C13H16Ru (P212121): calculated and measured properties

Volume. Experiment gives 8.90 Å³/atom (150 K, diffraction). Calculations give 8.617 Å³/atom with HSE06+D3, 8.293 Å³/atom with PET-MAD-S 1.6+D3(BJ) (machine-learned potential) and 8.45 Å³/atom with rVV10.